HSE06 hybrid DFT gives Pt₇Ag₄ in C2/m, #12 a calculated band gap of 0.0 eV.

HSE06 hybrid DFT predicts that Ca2Cu2PAs in P-6m2 has a calculated band gap of 0.4 eV.

HSE12s+SOC predicts that a thin film exposing the (11-20) face of CaZrP₂ (ca. 9 Å thick, in the ordered crystal's own setting, outermost Ca sites occupied by Cd) has a calculated band gap of 0.2 eV.

HISS predicts that the (110) surface of Sc2CrF8 in C2/m (10.2 Å film) has a calculated band gap of 5.3 eV.

MS-PBEl predicts that layered antiperovskite Na₄OI₂ has a calculated band gap of 2.9 eV.

DFT (PBEsol) gives Pd₄AgSn in C2/m, #12 a calculated band gap of 0.0 eV.

DFT-LDA predicts that Sr2AgAuBi2 in P-4m2 has a calculated band gap of 0.0 eV.

r²SCAN+rVV10 predicts that a freestanding sheet of platinum diselenide in R-3m, #166 (number of layers: 5) has a calculated band gap of 0.4 eV. When PtSe2 (1T, P-3m1) is measured, the optical gap is 0.75 eV (few layers, 2 layers, 300 K, spectroscopic ellipsometry).

HSE06 hybrid DFT predicts that Al4Se3STe2 in Cm has a calculated band gap of 3.3 eV.

DFT (PBEsol) predicts that a (10-10) film of Sr2RhGa6 (about 10 Å thick (on the ordered crystal's own axes), with In for the outermost Ga) has a calculated band gap of 0.0 eV.

HSE06 hybrid DFT gives the (10-10) surface of Cs2ThI6 in P-3m1 (21.7 Å film) a calculated band gap of 4.1 eV.

vdW-DF-cx predicts that a (100) film of BaFeSi3 (about 8 Å thick (on the ordered crystal's own axes)) has a calculated band gap of 0.0 eV.